Computed values

When Ta$_{5}$NbCN$_{2}$ (P3m1) is calculated with PET-OMat-S (machine-learned potential), the heat of formation is -0.77 eV/atom. We ran HSE12s on Sc$_{2}$NiAg (P4/mmm) and found that its cell volume per atom is 18.0 Å³ per atom. We ran PBEsol on Ta$_{2}$PtTi$_{3}$ (R$\bar{3}$m) and found that its cell volume per atom is 16.4 Å³ per atom. When La$_{4}$Cu$_{2}$LiZnSi$_{4}$ (Imm2) is calculated with r2SCAN, the density ρ is 5.413 g/cm^3, the mean NN distance is 2.701 Å, the lattice parameter a is 4.288 Å, the b-axis length is 16.66 Å, the lattice parameter c is 7.449 Å and the average bond length from Zn to its 3 closest atoms is 2.453 Å. When Y$_{3}$SiC (Pm$\bar{3}$m) (fixed Sc$_{3}$SiC cell) is calculated with PBEsol, the lowest zone-center optical phonon frequency (negative if imaginary) is 137.2 cm^-1. We ran SevenNet-l3i5 (machine-learned potential) on AgIn4AlSe8 (P-42m) and found that its lowest zone-center optical phonon frequency (negative if imaginary) is 36.98 cm^-1. When Sc$_{3}$RuPt$_{2}$ (P4/mmm) is calculated with WC, the heat of formation is -1.06 eV/atom. We ran HSE06 on Nb$_{6}$PdRh (Pm$\bar{3}$) (remark: doubtful: it includes the strain energy of another functional's geometry) and found that its heat of formation is -0.31 eV/atom. When Rh$_{6}$ZnGaSn$_{4}$ (P6/mmm) is calculated with MACE-MPA-0 (machine-learned potential) (remark: without LO-TO splitting), the highest-frequency Γ mode without LO–TO splitting is 248 cm^-1. We ran PET-OMat-S (machine-learned potential) on Ti$_{3}$Si$_{4}$C$_{7}$ (R3m) (ε$_{biax}$ = -2% in the (10$\bar{1}$0) plane) and found that its elastic strain energy is 11.64 meV atom⁻¹ and its mean in-plane stress (negative in compression) is -8.182 GPa. When HfMo$_{5}$Ge$_{2}$ (P$\bar{4}$m2) is calculated with MS-B86bl, the theoretical energy gap is 0.00 eV. When Cs2NaFeCl6 double perovskite (Fm-3m) (+1.5% shear strain between [001] and [110]) is calculated with mBEEF, the theoretical energy gap is 1.62 eV. Experiment gives unstrained Cs2NaFeCl6 (Fm-3m) a band gap of 2.07 eV. We ran HSE06 on NaLaVO$_{4}$ (P4/nmm) (ε_[001] = -2.25%, uniaxial) (remark: not the ground state) and found that its largest single-site spin moment (m$_{max}$) is 0.768 Bohr magnetons, its elastic strain energy is 1.800 meV atom⁻¹ and its uniaxial stress σ (positive in tension) is -2.042 GPa. When KRbTlI$_{3}$ (C2/c) is calculated with PET-MAD-S 1.6 (machine-learned potential), the bulk modulus B$_{0}$ is 12 GPa. We ran r2SCAN+SOC on In$_{5}$P$_{2}$AsBi$_{2}$ (R3m) (fixed In$_{5}$P$_{2}$AsSb$_{2}$ cell) and found that its theoretical energy gap is 0.00 eV. When ordered Co$_{2}$Si$_{0.5}$Ge$_{0.5}$ (Imma) (fixed Pd$_{4}$SiGe cell) is calculated with HSE06, the theoretical energy gap is 0.00 eV. When MoP2 (C2/m) (+1.5% biaxial strain in the (001) plane) is calculated with PBEsol (remark: without LO-TO splitting), the highest-frequency Γ mode without LO–TO splitting is 456 cm^-1. We ran PBEsol on InGa$_{4}$P$_{2}$Bi$_{3}$ (I$\bar{4}$m2) and found that its lowest zone-center optical phonon frequency (negative if imaginary) is 11.30 cm^-1. When Cu$_{2}$IrAg (P4/mmm) is calculated with RPA@r2SCAN, the heat of formation is 0.13 eV/atom. We ran TM on FrAg$_{3}$S$_{2}$ (P$\bar{3}$m1) (remark: doubtful: it relaxed to a cell whose proportions differ from the given one's by over 8%) and found that its theoretical energy gap is 1.86 eV. When InGa2AsBi2 (I-4m2) is calculated with PBEsol, the DOS near E$_{F}$ (about ±0.2 eV) is 0.126 states/eV per atom, the Voigt–Reuss–Hill shear modulus is 18.84 GPa, the polycrystalline Young's modulus (Hill) is 49.64 GPa, the C$_{11}$ is 71.68 GPa, the C$_{12}$ is 28.26 GPa and the C$_{13}$ is 35.89 GPa. We ran DD-RSH-CAM on Ca2H3Br (P-3m1) and found that its theoretical lowest direct band-gap energy E$_{dir}$ is 3.608 eV. We ran r2SCAN on RbCoF$_{6}$ (R$\bar{3}$m) (fixed RbIrF$_{6}$ cell) (remark: doubtful: two programs disagree under PBEsol) and found that its largest single-site spin moment (m$_{max}$) is 1.462 Bohr magnetons. When Ti4C2SSe (P-6m2) is calculated with MACE-MPA-0 (machine-learned potential), the lowest zone-center optical phonon frequency (negative if imaginary) is 116.9 cm^-1.